* wurtzite SiGe: DFT (PBE) elastic constant C33 180.5 GPa, elastic constant C44 44.77 GPa, Hill-averaged Poisson ratio 0.198, empirically estimated Vickers hardness 8.453 GPa, isotropic aggregate V_P 6.240 km s⁻¹, shear sound speed (polycrystalline) 3.828 km s⁻¹
* trigonal Hf1 S1 Se1 (P-3m1, no. 164): vdW-DF-C09 elastic constant C33 50.63 GPa, elastic constant C44 15.99 GPa, Hill-averaged Poisson ratio 0.210
* wurtzite MgSe (P63mc): DFT (PBE) elastic constant C33 69.24 GPa, elastic constant C44 14.69 GPa, Hill-averaged Poisson ratio 0.344, isotropic aggregate V_P 4.567 km s⁻¹, shear sound speed (polycrystalline) 2.230 km s⁻¹, Θ_D (elastic) 248.9 K
* rhombohedral Mg6 O12 Te1 W1 (R-3, no. 148): DFT (PBEsol) elastic constant C33 209.8 GPa, elastic constant C44 76.20 GPa, Hill-averaged Poisson ratio 0.284, isotropic aggregate V_P 6.798 km s⁻¹, shear sound speed (polycrystalline) 3.734 km s⁻¹, Θ_D (elastic) 557.5 K
* YNi2Si2 (I4/mmm): DFT (PBEsol) elastic constant C33 239.2 GPa, elastic constant C44 89.35 GPa, Hill-averaged Poisson ratio 0.284, isotropic aggregate V_P 6.443 km s⁻¹, shear sound speed (polycrystalline) 3.538 km s⁻¹, Θ_D (elastic) 480.9 K
* hexagonal B1 Ba1 F2 In1 O3 (P-62c, no. 190): r2SCAN meta-GGA elastic constant C33 92.72 GPa, elastic constant C44 34.29 GPa
* Cd2SSe (R-3m): DFT-LDA elastic constant C33 121.8 GPa, elastic constant C44 42.05 GPa, Hill-averaged Poisson ratio 0.306, isotropic aggregate V_P 4.369 km s⁻¹, shear sound speed (polycrystalline) 2.308 km s⁻¹, Θ_D (elastic) 279.8 K
* tetragonal Cd2ZnSe3 (cadmium zinc selenide) (I-4m2, no. 119): PW91 elastic constant C33 65.77 GPa, elastic constant C44 23.34 GPa, Hill-averaged Poisson ratio 0.349, isotropic aggregate V_P 3.748 km s⁻¹, shear sound speed (polycrystalline) 1.805 km s⁻¹, Θ_D (elastic) 199.5 K
* rhombohedral MoS2: PBE+D3(BJ) elastic constant C33 58.14 GPa, elastic constant C44 23.48 GPa, Hill-averaged Poisson ratio 0.205; vs measured: C33 48.3 GPa (extrapolated to the bulk, at room temperature, by Raman spectroscopy of interlayer modes, on thin flakes of 2 to 13 layers), C44 16.9 GPa (3-layer polytype, Raman interlayer shear modes)
* AlN (aluminum nitride): DFT (PBE) elastic constant C33 353.9 GPa, elastic constant C44 111.0 GPa, Hill-averaged Poisson ratio 0.242, empirically estimated Vickers hardness 18.18 GPa, isotropic aggregate V_P 10.53 km s⁻¹, shear sound speed (polycrystalline) 6.143 km s⁻¹; vs measured: C33 395 GPa (hexagonal, single crystal, 298 K), C44 120 GPa (wurtzite, 300 K), Poisson's ratio 0.26, Knoop hardness 12.06 GPa (hexagonal, load 1 kgf), longitudinal speed of sound 10127 m/s (wurtzite), transverse speed of sound 6333 m/s (wurtzite)
* rhombohedral Cd2 Se1 Te1 (R3m, no. 160): DFT (PBEsol) elastic constant C33 70.54 GPa, elastic constant C44 10.60 GPa, Hill-averaged Poisson ratio 0.369, isotropic aggregate V_P 3.337 km s⁻¹, shear sound speed (polycrystalline) 1.522 km s⁻¹, Θ_D (elastic) 161.5 K
* rutile-type ZrO2: DFT (PBE) elastic constant C33 440.5 GPa, elastic constant C44 94.49 GPa, Hill-averaged Poisson ratio 0.299; vs measured: ZrO2 (phase not stated): Poisson's ratio 0.31 (ceramic, sintered)
* tetragonal C1 Ge3 (P-4m2, no. 115): revPBE elastic constant C33 154.6 GPa, elastic constant C44 72.25 GPa, Hill-averaged Poisson ratio 0.215, empirically estimated Vickers hardness 8.644 GPa, isotropic aggregate V_P 5.500 km s⁻¹, shear sound speed (polycrystalline) 3.314 km s⁻¹
* wurtzite GaP (P63mc): DFT-LDA elastic constant C33 200.6 GPa, elastic constant C44 45.18 GPa, Hill-averaged Poisson ratio 0.243, empirically estimated Vickers hardness 8.415 GPa, isotropic aggregate V_P 6.217 km s⁻¹, shear sound speed (polycrystalline) 3.624 km s⁻¹; vs measured: GaP (F-43m): Poisson's ratio 0.31 (single crystal), Knoop hardness 9.32 GPa (25 g load, orientation-dependent), longitudinal speed of sound 6.32 km/s (298 K), transverse speed of sound 3.75 km/s
* tetragonal N8 Si5 Zr1 (I-4, no. 82): GFN1-xTB (tight binding) elastic constant C33 241.9 GPa, elastic constant C44 74.85 GPa
* 6H-SiC (P63mc), started as P63mc: DFT (PBEsol) elastic constant C33 544.8 GPa, elastic constant C44 158.2 GPa, ΔE relative to the WZ phase -3.41 meV per atom, Hill-averaged Poisson ratio 0.175, empirically estimated Vickers hardness 27.90 GPa, isotropic aggregate V_P 12.11 km s⁻¹; vs measured: C33 553 GPa (6-layer polytype, single crystal, 300 K), C44 168 GPa (6H, single crystal, 298 K, mixed polytype specimen, predominantly 6H), Poisson's ratio 0.16 (α (mainly 6H), ceramic, hot-pressed, Al-based sintering aid, ultrasonic wave speeds), Knoop hardness 2480 kgf/mm², or 24.32 GPa (6H), longitudinal speed of sound 13260 m/s (6H, 300 K)
* hexagonal CrSi2: r2SCAN meta-GGA elastic constant C33 457.8 GPa, elastic constant C44 170.6 GPa, Hill-averaged Poisson ratio 0.183, isotropic aggregate V_P 9.387 km s⁻¹, shear sound speed (polycrystalline) 5.848 km s⁻¹, Θ_D (elastic) 848.0 K; vs measured: C33 385.2 GPa (single crystal), C44 149.1 GPa (single crystal), Poisson's ratio 0.16 (single crystal), Debye temperature 793 K (single crystal, from elastic constants, from the single-crystal elastic constants of Nakamura)
* trigonal Cd2 S2 Se1 Sn1 (P3m1, no. 156): DFT (PBE) elastic constant C33 28.54 GPa, elastic constant C44 14.43 GPa, Hill-averaged Poisson ratio 0.342, isotropic aggregate V_P 3.023 km s⁻¹, shear sound speed (polycrystalline) 1.481 km s⁻¹, Θ_D (elastic) 162.1 K
* hexagonal AgAuY2O4 (silver gold yttrium oxide) (P-6m2, no. 187): DFT (PBEsol) elastic constant C33 277.7 GPa, elastic constant C44 9.35 GPa
* GaAlAsSb (R3m): DFT (PBE) elastic constant C33 114.5 GPa, elastic constant C44 30.11 GPa
* hexagonal Mo1 S2 Se2 Ta1 (P-6m2, no. 187): PBE+D3(BJ) elastic constant C33 64.19 GPa, elastic constant C44 14.31 GPa
* 1T-SnSe2: DFT-LDA elastic constant C33 32.95 GPa, elastic constant C44 11.03 GPa, Hill-averaged Poisson ratio 0.276
* ferroelectric LiNbO3: DFT (PBEsol) elastic constant C33 237.8 GPa, elastic constant C44 61.90 GPa, Hill-averaged Poisson ratio 0.258, isotropic aggregate V_P 6.639 km s⁻¹, shear sound speed (polycrystalline) 3.793 km s⁻¹, Θ_D (elastic) 572.9 K; vs measured: C33 245 GPa (single crystal, constant field), C44 60 GPa (single crystal, constant field), Poisson's ratio 0.258 (trigonal, single crystal, 293 K, Hill average of single-crystal constants, adiabatic, resonance), longitudinal speed of sound 7.4 km/s, transverse speed of sound 3600 m/s (single crystal, quasi-shear wave, about 5 deg from Z axis in Y-Z plane), Debye temperature 569.2 K (293 K, from elastic constants, Hill average from single-crystal elastic constants, resonance)
* tetragonal HfO2: r2SCAN meta-GGA elastic constant C33 317.8 GPa, elastic constant C44 17.98 GPa, Hill-averaged Poisson ratio 0.357; vs measured: HfO2 (phase not stated): Poisson's ratio 0.2